Formula  Space group  experiment  Theory  Remark  Result
CrMoCN  Cm  -  MACE-MPA-0 (machine-learned potential)  -  shear modulus (Hill average) 90.23 GPa; Young's modulus (Hill average) 239.7 GPa; highest zone-centre vibration of the computed cell 501.4 cm⁻¹; Poisson's ratio (Hill average) 0.328; longitudinal speed of sound in a polycrystal 6.770 km/s; transverse speed of sound in a polycrystal 3.424 km/s
Si3Ge2Sn  P3m1  -  GFN1-xTB (tight binding)  -  shear modulus (Hill average) 29.99 GPa; Young's modulus (Hill average) 78.91 GPa; elastic constant C11 115.0 GPa; elastic constant C12 50.15 GPa; elastic constant C13 45.06 GPa; elastic constant C33 131.4 GPa
Ga3AlN4  R-3m  -  PBEsol  -  shear modulus (Hill average) 166.0 GPa; Young's modulus (Hill average) 404.8 GPa; elastic constant C11 510.1 GPa; elastic constant C12 127.3 GPa; elastic constant C13 83.72 GPa
MgZn2Se3  Pmm2  -  SevenNet-0 (machine-learned potential)  -  shear modulus (Hill average) 20.29 GPa; Young's modulus (Hill average) 53.96 GPa
ScSi2TaO8  I-4m2  -  PBEsol  -  shear modulus (Hill average) 111.0 GPa; Young's modulus (Hill average) 287.3 GPa; elastic constant C11 423.6 GPa; elastic constant C12 80.87 GPa; elastic constant C13 153.5 GPa
body-centered cubic Li  -  shear modulus 4.2 GPa (β (bcc, A2)), Young's modulus 11.4 GPa (β (bcc, A2)), C11 13.5 GPa (bcc, 298 K), C12 11.4 GPa (bcc, 298 K), C44 8.78 GPa (bcc, single crystal, 298 K), Poisson's ratio 0.362 (bcc, 298 K, annealed)  PET-OMat-S (machine-learned potential)  -  shear modulus (Hill average) 3.77 GPa; Young's modulus (Hill average) 10.32 GPa; elastic constant C11 13.96 GPa; elastic constant C12 12.72 GPa; elastic constant C44 9.79 GPa; Poisson's ratio (Hill average) 0.369
ordered Ge0.25Si0.75  Cmcm  -  PET-OMat-S (machine-learned potential)  -  shear modulus (Hill average) 56.94 GPa; Young's modulus (Hill average) 137.9 GPa; Poisson's ratio (Hill average) 0.211; Vickers hardness (empirical estimate) 8.598 GPa; longitudinal speed of sound in a polycrystal 7.103 km/s; transverse speed of sound in a polycrystal 4.298 km/s
ordered Hf0.25Zr0.75Si  Pm  -  PET-OMat-S (machine-learned potential)  -  shear modulus (Hill average) 87.17 GPa; Young's modulus (Hill average) 216.8 GPa
Fe3Pt2Mn  P4/mmm  -  PET-OMat-S (machine-learned potential)  -  shear modulus (Hill average) 117.9 GPa; Young's modulus (Hill average) 302.0 GPa; elastic constant C11 461.4 GPa; elastic constant C12 116.6 GPa; elastic constant C13 152.1 GPa; elastic constant C33 317.7 GPa
HgBe5Te6  Cm  -  PET-MAD-S 1.6 (machine-learned potential)  -  shear modulus (Hill average) 31.21 GPa; Young's modulus (Hill average) 78.21 GPa; Poisson's ratio (Hill average) 0.253; longitudinal speed of sound in a polycrystal 4.064 km/s; transverse speed of sound in a polycrystal 2.337 km/s; elastic Debye temperature 266.1 K
Hf2ZrSnS8  R3m  -  SevenNet-l3i5 (machine-learned potential)  -  shear modulus (Hill average) 23.56 GPa; Young's modulus (Hill average) 62.88 GPa; elastic constant C11 124.4 GPa; elastic constant C12 54.98 GPa; elastic constant C13 53.63 GPa; elastic constant C33 56.86 GPa
ordered GeS0.5Se1.5  C2  -  SevenNet-0 (machine-learned potential)  -  shear modulus (Hill average) 8.37 GPa; Young's modulus (Hill average) 21.22 GPa; Poisson's ratio (Hill average) 0.267; longitudinal speed of sound in a polycrystal 2.554 km/s; transverse speed of sound in a polycrystal 1.439 km/s; elastic Debye temperature 156.3 K
VNbC2  P-6m2  -  PET-OMat-S (machine-learned potential)  -  shear modulus (Hill average) 120.0 GPa; Young's modulus (Hill average) 316.5 GPa; elastic constant C11 471.3 GPa; elastic constant C12 195.6 GPa; elastic constant C13 156.1 GPa; elastic constant C33 690.8 GPa
HfTaMoC3  C2/m  -  PET-MAD-S 1.6 (machine-learned potential)  -  shear modulus (Hill average) 138.0 GPa; Young's modulus (Hill average) 355.0 GPa; highest zone-centre vibration of the computed cell 677.7 cm⁻¹; energy relative to the Imm2 order -4.200 meV/atom
BaPbHf2O6  Pmm2  -  MACE-MPA-0 (machine-learned potential)  -  shear modulus (Hill average) 79.15 GPa; Young's modulus (Hill average) 202.5 GPa; Poisson's ratio (Hill average) 0.279; longitudinal speed of sound in a polycrystal 5.367 km/s; transverse speed of sound in a polycrystal 2.970 km/s; elastic Debye temperature 401.6 K
LiY2Zn8In  Pmmm  -  PET-MAD-S 1.6 (machine-learned potential)  -  shear modulus (Hill average) 35.06 GPa; Young's modulus (Hill average) 90.02 GPa; Poisson's ratio (Hill average) 0.284; longitudinal speed of sound in a polycrystal 4.280 km/s; transverse speed of sound in a polycrystal 2.352 km/s; elastic Debye temperature 298.0 K
AlGa2P3  I-4m2  -  GFN1-xTB (tight binding)  -  shear modulus (Hill average) 38.76 GPa; Young's modulus (Hill average) 97.96 GPa; elastic constant C11 127.5 GPa; elastic constant C12 28.42 GPa; elastic constant C13 51.40 GPa; elastic constant C33 103.8 GPa
VWTaC3  P3m1  -  PET-OMAD-S (machine-learned potential)  -  shear modulus (Hill average) 153.9 GPa; Young's modulus (Hill average) 397.4 GPa; elastic constant C11 515.0 GPa; elastic constant C12 193.1 GPa; elastic constant C13 246.4 GPa; elastic constant C33 452.4 GPa
ordered Sn0.5Ge0.5Te  P4/mmm  -  LDA  doubtful  shear modulus (Hill average) 36.30 GPa; Young's modulus (Hill average) 89.14 GPa; elastic constant C11 99.61 GPa; elastic constant C12 64.99 GPa; elastic constant C13 0.55 GPa; elastic constant C33 160.1 GPa
t-Se  -  shear modulus 6.46 GPa (gray), Young's modulus 23.4 GPa (trigonal, isotropic value calculated from elastic data), C11 18.6 GPa (trigonal, single crystal, 298 K), C12 6.6 GPa (single crystal), C13 26.2 GPa (hexagonal, single crystal, 300 K)  PBE  doubtful: it relaxed to a cell whose proportions differ from the given one's by over 8%  shear modulus (Hill average) 15.46 GPa; Young's modulus (Hill average) 38.35 GPa; elastic constant C11 31.25 GPa; elastic constant C12 9.71 GPa; elastic constant C13 23.44 GPa
alpha-Pa  -  -  PET-OMat-S (machine-learned potential)  -  shear modulus (Hill average) 35.66 GPa; Young's modulus (Hill average) 93.89 GPa; elastic constant C11 118.0 GPa; elastic constant C12 106.5 GPa; elastic constant C13 19.87 GPa; elastic constant C33 241.1 GPa
rock-salt YN  Fm-3m  -  MACE-MPA-0 (machine-learned potential)  -  shear modulus (Hill average) 120.8 GPa; Young's modulus (Hill average) 288.7 GPa; elastic constant C11 306.7 GPa; elastic constant C12 83.55 GPa; elastic constant C44 127.3 GPa; Poisson's ratio (Hill average) 0.195
hexagonal Na3Sb  -  -  LDA  -  shear modulus (Hill average) 14.18 GPa; Young's modulus (Hill average) 35.25 GPa; elastic constant C11 48.68 GPa; elastic constant C12 17.07 GPa; elastic constant C13 4.91 GPa
rock-salt PbSe  Fm-3m  shear modulus 26.2 GPa (isotropic average of measured elastic constants), Young's modulus 65.2 GPa (300 K, from measured sound speeds, ultrasonic pulse-echo), C11 124 GPa (cubic), C12 19.3 GPa (300 K), C44 16 GPa (cubic)  PBEsol  -  shear modulus (Hill average) 30.49 GPa; Young's modulus (Hill average) 77.02 GPa; elastic constant C11 139.3 GPa; elastic constant C12 11.55 GPa; elastic constant C44 17.66 GPa
wurtzite BP  P63mc  BP (F-43m): shear modulus 136 GPa, Young's modulus 324 GPa  MACE-MPA-0 (machine-learned potential)  -  shear modulus (Hill average) 101.7 GPa; Young's modulus (Hill average) 247.4 GPa; elastic constant C11 298.4 GPa; elastic constant C12 93.79 GPa; elastic constant C13 42.82 GPa; elastic constant C33 354.8 GPa
Zr2Nb2MoC5  R-3m  -  PET-OMat-S (machine-learned potential)  -  shear modulus (Hill average) 156.9 GPa; Young's modulus (Hill average) 391.7 GPa; elastic constant C11 454.2 GPa; elastic constant C12 149.8 GPa; elastic constant C13 172.4 GPa; elastic constant C33 437.9 GPa
MoIrSiGe  Pmm2  -  PET-OMat-S (machine-learned potential)  -  shear modulus (Hill average) 59.93 GPa; Young's modulus (Hill average) 164.1 GPa; Poisson's ratio (Hill average) 0.369; longitudinal speed of sound in a polycrystal 5.060 km/s; transverse speed of sound in a polycrystal 2.304 km/s; elastic Debye temperature 318.6 K
Y2ScGaN4  I4/mmm  -  SevenNet-l3i5 (machine-learned potential)  -  shear modulus (Hill average) 96.28 GPa; Young's modulus (Hill average) 243.2 GPa; elastic constant C11 309.9 GPa; elastic constant C12 99.79 GPa; elastic constant C13 120.5 GPa; elastic constant C33 244.8 GPa
SnSi2  P3m1  -  CHGNet 0.3.0 (machine-learned potential)  -  shear modulus (Hill average) 17.39 GPa; Young's modulus (Hill average) 47.86 GPa; elastic constant C11 93.38 GPa; elastic constant C12 46.65 GPa; elastic constant C13 48.58 GPa; elastic constant C33 108.4 GPa
Ta3Mo5  Pmmm  -  EAM (force field)  -  shear modulus (Hill average) 99.85 GPa; Young's modulus (Hill average) 262.9 GPa; Poisson's ratio (Hill average) 0.317; longitudinal speed of sound in a polycrystal 5.358 km/s; transverse speed of sound in a polycrystal 2.775 km/s; elastic Debye temperature 364.2 K
CdHgSe2  P-4m2  -  Stillinger-Weber (force field)  -  shear modulus (Hill average) 24.59 GPa; Young's modulus (Hill average) 63.81 GPa; elastic constant C11 88.18 GPa; elastic constant C12 29.80 GPa; elastic constant C13 39.72 GPa; elastic constant C33 78.27 GPa
hexagonal-diamond Ge  P63/mmc  Ge (Fd-3m): shear modulus 55.7 GPa (isotropic average), Young's modulus 130 GPa  Tersoff (force field)  -  shear modulus (Hill average) 58.08 GPa; Young's modulus (Hill average) 138.8 GPa; elastic constant C11 156.6 GPa; elastic constant C12 39.39 GPa; elastic constant C13 31.25 GPa; elastic constant C33 164.9 GPa